Calculated properties

Ruddlesden-Popper MnSr$_2$O$_4$ by r²SCAN+U → shear modulus 85.1 GPa, Young's modulus 212 GPa, Poisson ratio 0.24, density 5.45 g/cm³, hydrostatic bulk modulus 137 GPa, universal anisotropy index 0.10 [measured: bulk modulus 129 GPa (layered perovskite, quoted from earlier high-pressure experiment)]
SnCuHf in No. 186 by r2SCAN → shear modulus 65.9 GPa, Young's modulus 166 GPa, Poisson ratio 0.26, density 10.9 g/cm³, hydrostatic bulk modulus 113 GPa, universal anisotropy index 0.16